Simulation summary

cubic Bi₃Sr (space group Pm3̄m, cubic) by r2SCAN => calculated energy band gap 0.0 eV; vs lab value: band gap 0 eV (a metal, no gap)